DFT results

With r²SCAN, we obtain for a trigonal ordered GaP0.5Sb0.5(11-20) slab (P3m1) (6.1 Å slab) a calculated energy band gap of 0.58 eV.

Calculations on a wurtzite ZnO(10-10) slab (8.5 Å slab) with GGA-PBEsol (remark: doubtful: it includes the strain energy of another functional's geometry) yield a surface energy σ of 1.15 J/m^2.

Calculations on a cubic AlAg2Mg(1 1 0) slab (Fm-3m) (4.6 Å slab) with EAM (force field) yield a surface energy σ of 0.74 J/m^2.

Calculations on an orthorhombic ZrSrO3(1 0 0) slab (Pnma) (5.8 Å slab) with GGA-PBEsol yield an ionization potential of 5.09 eV.

With GGA-PBEsol, we obtain for orthorhombic Al7MnZr4 (Amm2) a magnetic moment of 0.19 μ_B/atom.

With GGA-PBEsol, we obtain for a hexagonal PdCo(10-10) slab (P6_3/mmc) (6.9 Å slab) a D(E) averaged from about 0.2 eV below to about 0.2 eV above E_F of 1.180 states/eV per atom, a spin polarization ratio near the Fermi energy of -76.39 % and a largest local spin magnetic moment μ_spin of 1.956 μB.

With r²SCAN, we obtain for neutral P on the Fe site in cubic Fe4LaP12 (Im-3) (34 atoms/cell) (remark: doubtful: the average over energy may be far from the value at the Fermi level itself, and can even change the other way) a D(E) averaged from about 0.4 eV below to about 0.4 eV above E_F of 0.132 states/eV per atom.

Calculations on Au replacing Ru (next to 12 Ru) in hexagonal RhRu3 (P-6m2) (doped with 16.7% gold and biaxially strained by -0.5% in the (0001) plane) with GGA-PBE yield an a of 2.709 Å, a cell parameter along the c axis of 8.926 Å, an avg. dopant–NN distance (12 neighbors) of 2.812 Å and a change in cell volume per atom of 3.134 %.

With GGA-PBEsol, we obtain for trigonal ordered Mg0.25Zn0.75O (P3m1) a calculated energy band gap of 1.14 eV. In the lab, Mg0.25Zn0.75O (alloy, wurtzite, P63mc) shows a band gap of 3.8 eV (film, 300 K, optical absorption).

Calculations on orthorhombic RuZrTi2O8 (Immm) with SevenNet-0 (machine-learned potential) yield a Voigt–Reuss–Hill shear modulus of 70.80 GPa, a modulus of elasticity (Hill average) of 190.2 GPa, an ω_max(Γ) of the simulation cell of 730.1 cm^-1, a TiRuO4–TiZrO4 mixing energy (Cmmm endmembers as reference) of 9.658 meV per atom, a Poisson's ratio (Voigt–Reuss–Hill average) of 0.343 and a polycrystalline P-wave velocity of 7.674 km s⁻¹.

Calculations on F replacing O (next to 2 Ru) in tetragonal RuHfBa2O6 (P4/mmm) (8.33% F substitution) with GGA-PBEsol (remark: not the ground state; doubtful) yield a spin polarization ratio near the Fermi energy of 2.56 %, a total spin moment per cell of 3.089 μB and a largest local spin magnetic moment μ_spin of 1.100 μB.

With r²SCAN, we obtain for Br replacing S (site 2 of 3) in rhombohedral Pb7S6Se (R-3m) (16.7% Br substitution) an a of 4.174 Å, a cell parameter along the c axis of 78.51 Å, an avg. dopant–NN distance (6 neighbors) of 3.327 Å and a change in cell volume per atom of 4.290 %.

With GGA-PBE, we obtain for a tetragonal Al2CuTi(1 1 0) slab (P4/mmm) (6.0 Å slab) (remark: doubtful: it includes the strain energy of another functional's geometry) a surface energy σ of 1.42 J/m^2.

Calculations on rhombohedral Pd4MnMgLi2 (R-3m) with GGA-PBEsol yield an a of 4.279 Å and a cell parameter along the c axis of 21.00 Å.

With MACE-MPA-0 (machine-learned potential), we obtain for a wolframite-type WZnO4(0 0 1) slab (10.0 Å slab) a surface energy σ of 0.92 J/m^2.

With PET-MAD-S 1.6 (machine-learned potential), we obtain for a neutral Ge vacancy (next to 1 Ge and 3 Si) in SiGe (Ama2) (32-atom cell, Ge-rich) (remark: doubtful: a label or description may not fit the structure that was computed) an energy of formation of 3.06 eV.